DFT (PBEsol) predicts that Co1 Rh8 [I4/mmm] (remark: doubtful: the run may have ended in a false, metastable or unconverged electronic or spin state) has a ΔEf of 0.0 eV atom⁻¹.

DFT (PBEsol) gives Ag3 Bi2 Cu2 Ni1 [R3m] a density of states within about 0.2 eV of the Fermi energy of 0.318 states/eV per atom.

r2SCAN meta-GGA predicts that Cu1 Rh1 Ti6 [I4/mmm] has a cell volume per atom of 16 Å³ per atom.

BEEF-vdW gives Au2 Zr1 [Cmmm] a density of states within about 0.4 eV of the Fermi energy of 0.647 states/eV per atom.

BEEF-vdW gives B2 C1 Ni2 U1 [I4/mmm] a density of states within about 0.4 eV of the Fermi energy of 0.940 states/eV per atom and a largest atomic spin magnetic moment of 1.496 μB.

DFT (PBEsol) predicts that Cs4 Na2 P1 Sb1 [P-6m2] has a density of 3.784 g/cm³, a mean nearest-neighbour distance of 3.467 Å, a unit-cell parameter a of 5.525 Å, a lattice constant c of 12.12 Å and an average Na-site bond length (3 nearest neighbors) of 3.190 Å.

optB88-vdW gives P2 Sc1 Zr1 [R-3m] (uniaxial [0001] strain of -2.4%) a density of states within about 0.2 eV of the Fermi energy of 0.387 states/eV per atom and a ⟨vF⟩ of 6.030 10⁵ m/s.

AM05 gives Al12 Au1 Pt1 Sr2 [I4/mmm] a ΔEf of -0.4 eV atom⁻¹.

CHGNet 0.3.0 (machine-learned potential) predicts that Cu2 Mg1 Te4 Ti1 [Fmm2] has a cell volume per atom of 29 Å³ per atom.

Experiment gives Sc2O3 (Ia-3) an optical gap of 5.65 eV (polycrystal, Tauc analysis of the UV absorption edge). PBE0 predicts that Sc2O3 (scandia) [Pbcn] has a calculated electronic band gap of 6.1 eV.

r2SCAN+rVV10 predicts that Al6 Ni1 Pt1 Ti4 [Imm2] ((001)-plane biaxial strain: -0.5%) has a density of states within about 0.4 eV of the Fermi energy of 0.649 states/eV per atom, an energy relative to the unstrained structure of 0.565 meV/atom and an average in-plane normal stress (+ tensile, − compressive) of -1.263 GPa.

r2SCAN meta-GGA predicts that Hf4 Mo1 [R-3m] has a bulk modulus K of 126 GPa.